Formula, Symmetry, System, Theory, Remark, Result, experimental value
MgGeN2, "R-3m, no. 166", uniaxially strained by +0.8% along [0001], PBE+D2, -, calculated bandgap energy 2.21 eV, "MgGeN2 (Pna21): band gap = 4.28 eV (film, optical transmittance)"
Sn2AsPCl2, -, 2D sheet, HSE06@PBE, doubtful, ionization potential 6.20 eV, -
GaAl2As2P, P3m1, -, r2SCAN, -, G_Hill 48.13 GPa; isotropic Young's modulus in the Voigt–Reuss–Hill (VRH) scheme 120.1 GPa; stiffness matrix element C11 152.9 GPa; stiffness matrix element C12 48.10 GPa; stiffness matrix element C13 38.05 GPa, -
Ir4AlGa3, "Im-3m, no. 229", -, PBEsol, doubtful, N(E) within ~0.2 eV of E_F 0.337 states/eV per atom, -
antiperovskite La3InC, -, -, LAK, -, calculated bandgap energy 0.00 eV, -
Ca2PbSnO6, "I4/m, no. 87", under an applied pressure of 6 GPa, PET-OMAD-S (machine-learned potential), -, volume 12.8 Å3/atom, -
YScAs2, "P4/mmm, no. 123", -, r2SCAN, -, N(E) within ~0.2 eV of E_F 0.087 states/eV per atom, -
SnSe, -, "2D sheet, at the lattice parameters of GeSe", PBEsol, -, "average distance from each atom to its closest neighbor 2.722 Å; thickness excluding van der Waals radii 3.402 Å; ⟨d_NN⟩ (Sn site, 3-fold coordination) 2.848 Å", -
Zr2TiNiSi4, "Pm, no. 6", "(010) biaxial strain, ε = -1%", PBEsol, -, maximum first-shell Ti–neighbour separation r_max 2.737 Å; perpendicular strain ε_⊥ along the (010) normal 0.882 %, -
TaNb3P4, "Cc, no. 9", "Cc chemical order, 50% hetero-pairs", PBE+rVV10L, doubtful: it includes the strain energy of another functional's geometry, relative energy vs. C2 ordering 0.137 meV atom⁻¹, -
Ba2ScNbO6, "P4/mmm, no. 123", -, GLLB-SC, -, calculated E_g^dir 2.365 eV, -
TaNbCN, "R3m, no. 160", "(10-10) biaxial strain, ε = -1%", PBE, -, volume 11.0 Å3/atom, -
IrNiSi4, "R-3m, no. 166", under an applied pressure of 2.5 GPa, PBE, -, N(E) within ~0.2 eV of E_F 0.212 states/eV per atom, -
CdMg3S2Se2, Cmm2, -, RPBE, -, volume 26.4 Å3/atom, -
2H-CuGaO2, -, -, HSE06+D3(BJ)-ATM, -, calculated E_g^dir 3.489 eV, "CuGaO2 (Pna21): band gap = 1.47 eV (powder, diffuse reflectance absorption edge)"
orthorhombic RuB2, -, uniaxially strained by -2.4% along [100], PBEsol, -, N(E) within ~0.2 eV of E_F 0.195 states/eV per atom; E_strained − E_unstrained 6.589 meV atom⁻¹; uniaxial tensile stress (negative in compression) -10.50 GPa, -
TiGe, "F-43m, no. 216", -, PBE, -, calculated E_g^dir 0.260 eV, -
LaMn2Si2, "I4/mmm, no. 139", uniaxially strained by +4.5% along [110], PBE, -, net magnetization 0.73 μB/atom, "unstrained LaMn2Si2 (ThCr2Si2 type, I4/mmm): saturation moment per atom = 0.616 μB (powder, 4.2 K, at 20 kOe, Faraday method)"
Cd2Bi, "Fmmm, no. 69", -, MACE-MPA-0 (machine-learned potential), doubtful: it relaxed to a cell whose proportions differ from the given one's by over 8%, lowest optical phonon frequency at Γ (imaginary shown as negative) -34.93 cm-1, -
SiC, "Amm2, no. 38", -, PET-OMAD-S (machine-learned potential), without LO-TO splitting, ω_max(Γ) 848 cm-1, "SiC (3-layer polytype, F-43m): highest zone-centre phonon = 795 cm⁻¹ (Raman)"
SnGe2SeTe2, "P3m1, no. 156", "(0001) biaxial strain, ε = -0.75%", PET-OMAD-S (machine-learned potential), -, volume 26.1 Å3/atom, -
CuSe, "Fm-3m, no. 225", -, PBE, doubtful: it includes the strain energy of another functional's geometry, energy difference ΔE with respect to the P63/mmc phase 70.01 meV atom⁻¹, -
NaGaO2, "P4/mmm, no. 123", -, MACE-MPA-0 (machine-learned potential), -, volume 10.3 Å3/atom, NaGaO2 (Pna21): volume = 13.12 Å³/atom (diffraction)
MnBr2, -, 2D sheet, PBE, -, "average distance from each atom to its closest neighbor 2.704 Å; thickness excluding van der Waals radii 3.018 Å; a 3.886 Å; ⟨d_NN⟩ (Mn site, 4-fold coordination) 2.704 Å", -
PbCdS2O6, "Pm, no. 6", uniaxially strained by +1% along [001], PBEsol, -, maximum first-shell Cd–neighbour separation r_max 2.472 Å; mean transverse normal strain -0.281 %, -
half-Heusler ZrCoBi, -, "ε = -1.5% along [001], all other strain components zero", PBEsol, -, E_strained − E_unstrained 3.749 meV atom⁻¹; uniaxial tensile stress (negative in compression) -4.160 GPa, -
TiW3CN3, "P3m1, no. 156", -, PBE, -, formation enthalpy -0.39 eV atom⁻¹, -
NbMoSe3S, "P3m1, no. 156", "(0001) biaxial strain, ε = +3%", GFN1-xTB (tight binding), -, volume 19.2 Å3/atom, -
CdPb3Cu2O6, "P4mm, no. 99", -, rev-vdW-DF2, -, calculated bandgap energy 0.00 eV, -
BiMn2VO7, "Cm, no. 8", "(001) biaxial strain, ε = +1%", PBE+U, -, net magnetization 0.73 μB/atom, -
RuCo2Ni2Si10, I4mm, -, SevenNet-0 (machine-learned potential), -, volume 13.5 Å3/atom, -
beta-PdZn, "P4/mmm, no. 123", -, PBEsol, -, "N(E) within ~0.2 eV of E_F 0.212 states/eV per atom; average Fermi velocity 10.50 10⁵ m/s; Drude plasma energy ħω_p averaged over directions 7.253 eV; basal-plane Drude plasma energy ħω_p 6.212 eV; c-axis unscreened plasma energy 8.981 eV; product of resistivity and electron mean free path, averaged over directions 10.99 10⁻¹⁶ Ω m²", -